First-principles data

formula, space group, system, method, remark, result, lab value
tetragonal NbNO, I41md, -, GGA-PBE, -, low-frequency dielectric constant 86.9, -
rock salt ZrN, Fm-3m, -, PET-OMat-S (machine-learned potential), -, V/N 12.1 Å³ per atom, volume 11.99 Å³/atom (diffraction)
orthorhombic ZnMg3O4, Imm2, +1% axial strain in the [100] direction, GGA-PBE, -, V/N 11.5 Å³ per atom, -
orthorhombic GaIn3Te2Se2, F222, "(100) biaxial strain, ε = +1.5%", GGA-PBE, -, E_strain 1.230 meV/atom; avg. in-plane stress (+ = tension) 0.579 GPa, -
orthorhombic K2GeAs2, Ibam, "(001) biaxial strain, ε = +3%", GGA-PBEsol, -, theoretical band gap 0.78 eV, -
tetragonal SrC2, I4/mmm, -, PET-OMAD-S (machine-learned potential), -, lowest ω_opt(Γ) (< 0 if imaginary) 186.1 cm^-1, -
PbO, Pmn21, on the lattice of SnO, rev-vdW-DF2, -, CBM effective mass 0.28 mₑ, -
Co2Pd, Immm, +3% biaxial strain in the (001) plane, GGA-PBE, -, net magnetic moment μ 1.29 Bohr magnetons per atom, -
SnGe7Si4, Cm, -, GFN1-xTB (tight binding), -, V/N 24.1 Å³ per atom, -
orthorhombic SnGaCuAg5, Pmm2, 7.5 GPa, GGA-PBE, -, longest Ag bond length in the first coordination shell 3.055 Å; relative change in volume ΔV/V0 -6.939 %, -
monoclinic MoWTi2Si4, Pm, -, PET-MAD-S 1.6 (machine-learned potential), doubtful: it relaxed to a cell whose proportions differ from the given one's by over 8%, Voigt–Reuss–Hill shear modulus 101.7 GPa; aggregate Young's modulus Y (VRH) 257.4 GPa, -
rutile NiF2, -, "(001) biaxial strain, ε = -0.8%", GGA-PBEsol, -, largest atomic spin magnetic moment 1.613 μB; E_strain 0.953 meV/atom; avg. in-plane stress (+ = tension) -1.417 GPa, "unstrained NiF2 (tetragonal, P42/mnm): ordered moment 2 μB (for Ni, 23 K)"